DFT results

compound & symmetry & case & method & result & expt. \\
\hline
β-Ge3N4 & - & started as P63 & HSE06@PBE & calculated lowest direct band-gap energy E_dir 3.599 eV & - \\
FeNi & P4mm & -0.5% biaxial strain in the (001) plane & PBEsol & net magnetic moment μ 1.6 Bohr magnetons per atom & unstrained Fe0.5Ni0.5 (alloy, Fm-3m): saturation moment per atom 1.65 μB (magnetisation) \\